cubic KB6 (potassium hexaboride) (Pm-3m, #221) by revPBE → enthalpy of formation -0.03 eV per atom
K2Mo2O7 (P-1) by DFT (r2SCAN) → energy of cohesion 5.24 eV per atom
monoclinic zinc diarsenide by HSE06+D3 → calculated band gap 0.97 eV [experiment: band gap 1.05 eV (monoclinic, exciton optical spectroscopy)]
orthorhombic TlTiO(PO4) (thallium titanyl phosphate) (Pna21, #33) by HSEsol → enthalpy of formation -2.53 eV per atom
kagome iron monogermanide by rev-vdW-DF2 → volume 14.2 Å^3/atom [experiment: FeGe (P213): volume 12.89 Å³/atom (diffraction)]
CaTi2O4-type magnesium chromite by BLYP (remark: in its own antiferromagnetic order) → net spin moment 0.00 Bohr magnetons per atom
Ni3TeO6 (R3) by BEEF-vdW → Ni spin magnetic moment m_s 1.53 μ_B [experiment: ordered moment 2.03 μB (for Ni, neutron powder diffraction)]
monoclinic Pb2VO2(SeO3)2Cl (P21, #4) by DFT (PBE) → b 5.370 Å, c lattice constant 11.012 Å, β angle 112.49 degrees [experiment: a = 8.333, b = 5.317, c = 10.71 Å (single crystal, 293 K, single-crystal X-ray diffraction, on the paper's own axes)]
bcc elemental iron by r2SCANh → Fe spin magnetic moment m_s 3.02 μ_B [experiment: ordered moment 2.2 μB (bcc, for Fe, 0 K, neutron diffraction)]
half-Heusler TiCoSb (F-43m) by r2SCAN+rVV10 → polycrystalline shear modulus G 86.8 GPa, E_iso 220 GPa, effective isotropic Poisson ratio 0.269, elastic stiffness constant C11 297 GPa, elastic stiffness constant C12 89.5 GPa, elastic stiffness constant C13 89.5 GPa [experiment: Young's modulus 196 GPa (half-Heusler, polycrystal, PEM)]
monoclinic NaVSi2O6 (C2/c, #15) by HSEsol → unit cell dimension a 9.592 Å, b 8.647 Å, c lattice constant 5.269 Å, β angle 106.75 degrees [experiment: a = 9.634, b = 8.741, c = 5.296 Å (on the paper's own axes)]
tetragonal PbBrF (lead bromide fluoride) (P4/nmm, #129) by r2SCAN, Reuss's bound, as under hydrostatic pressure → compression modulus 33 GPa
chalcopyrite CuInS2 (I-42d) by r2SCAN+rVV10 (remark: without LO-TO splitting) → ω_max(Γ) 326 cm-1 [experiment: highest zone-centre phonon 328 cm⁻¹ (infrared spectroscopy)]
marcasite chromium diantimonide by MS2 (remark: in its own antiferromagnetic order) → net spin moment 0.00 Bohr magnetons per atom [experiment: CrSb2 (I4/mcm): saturation moment per atom 0.4 μB (saturation moment)]
zincblende silver monoiodide by HSEsol (remark: of the electrons alone, at long wavelengths) → n 2.13, birefringence 0.000 [experiment: refractive index 2.22 (sphalerite, at 589 nm); AgI (iodyrite, P63mc): size of the birefringence 0.01 (single crystal, at 589 nm)]
CdTe (cadmium(II) telluride) by PBE+D3 → unit cell dimension a 6.517 Å [experiment: a = 6.481 Å (zincblende, 298 K)]